Simulation summary

In the lab, unstrained GaN (P63mc) shows a volume of 11.52 Å³/atom (diffraction). When rocksalt gallium(III) nitride (biaxial ε∥ = +0.75%, (110) plane) is calculated with HSE06, the volume is 9.4 Å³/atom.

When α-krypton difluoride in I4/mmm (external pressure of 2 GPa) is calculated with PET-MAD-S 1.6+D3(BJ) (machine-learned potential), the volume is 17.1 Å³/atom.

When Ag₅Al₆ in Immm (external pressure of 3 GPa) is calculated with PBEsol, the volume is 16.3 Å³/atom.

When Pd₅Si in C2/m is calculated with r²SCAN, the volume is 14.6 Å³/atom.